Computed values

According to rVV10, CuZnO2 in P3m1 (on the lattice of CdZnO2) (remark: doubtful: a control may not isolate what it is meant to, or may not be quite as described) has a DOS within ~0.4 eV of E_F of 0.421 states/eV per atom, a spin polarization around the Fermi energy of -16.40 % and a largest single-site spin moment (m_max) of 0.659 Bohr magnetons. At the rSCAN level, orthorhombic InAlPSb in Pmm2, No. 25 (at 2 GPa) shows a DOS within ~0.2 eV of E_F of 0.339 states/eV per atom. According to PBE, triclinic PbGeSeS3 in P1, No. 1 has an atomic volume of 30.2 Å3/atom. According to LAK, cubic CoRuAl in F-43m, No. 216 (remark: doubtful) has a DOS within ~0.2 eV of E_F of 0.608 states/eV per atom and a spin polarization around the Fermi energy of -58.51 %. According to LDA, monoclinic TaPtSe4 in C2/m, No. 12 (at 4 GPa) has an atomic volume of 20.1 Å3/atom. According to Tersoff (force field), orthorhombic ordered Si0.5Ge0.5 in Imm2, No. 44 has a bulk modulus of 86 GPa. At the PBE level, thiospinel copper thiochromite (started as Fd-3m) shows an E_f of -0.66 eV per atom. At the PBE level, tetragonal BaCaTi2O6 in I-42m, No. 121 (on the lattice of SrCaTi2O6) shows a theoretical energy band gap of 2.27 eV. At the PBE level, orthorhombic YScInN3 in Imm2, No. 44 (remark: doubtful: it includes the strain energy of another functional's geometry) shows an E_f of -1.26 eV per atom. At the PBEsol level, 3C-silicon carbide (+3% biaxial strain in the (001) plane) (remark: without LO-TO splitting) shows a highest optical phonon frequency at Γ of 753 cm^-1. Experiment gives unstrained SiC (3C (zinc blende), F-43m) a highest zone-centre phonon of 797.5 cm⁻¹ (292 K, FTIR reflectance). At the PBEsol level, ferroelectric LiNbO3 in R3c (+1.6% uniaxial strain along [0001]) shows a lattice parameter a of 5.111 Å, a unit-cell parameter c of 14.04 Å, a calculated density of 4.639 g cm⁻³, a ⟨d_NN⟩ of 1.916 Å, a minimum first-shell coordination distance d_min of Nb of 1.882 Å and a longest Nb–X distance (X = first-shell neighbor) of 2.125 Å. Experiment gives unstrained LiNbO3 (trigonal, R3c) a = 5.148 Å (single crystal) and a density of 4.64 g/cm³ (X-ray density). At the AM05 level, monoclinic WMoGe2Si2 in Cm, No. 8 shows a DOS within ~0.4 eV of E_F of 0.176 states/eV per atom. According to PBEsol, cubic Ta (tantalum metal) in Im-3m, No. 229 (at 8 GPa) has a DOS within ~0.2 eV of E_F of 1.256 states/eV per atom, an average electron speed at the Fermi level of 6.419 10⁵ m/s and a melting point of 3366 K. In the lab, Ta (Im-3m) at ambient pressure shows a melting point of 3269 K (commercially pure). At the PET-OMAD-S (machine-learned potential) level, rock-salt InP in Fm-3m shows an elastic Debye temperature θ_D of 307.1 K. In the lab, InP (zincblende, F-43m) shows a Debye temperature of 321 K (0 K). At the PBEsol level, hexagonal TiSb (titanium monoantimonide) in P6_3/mmc, No. 194 (remark: doubtful: it includes the strain energy of another functional's geometry) shows an E_f of -0.47 eV per atom. According to PBEsol, monoclinic HfMo2Cr in P2/m, No. 10 (+2.25% shear strain between [010] and [100]) has a DOS within ~0.2 eV of E_F of 0.845 states/eV per atom, an average electron speed at the Fermi level of 4.423 10⁵ m/s, an E(ε) − E(0) of 1.954 meV/atom and a stress in shear of 1.848 GPa.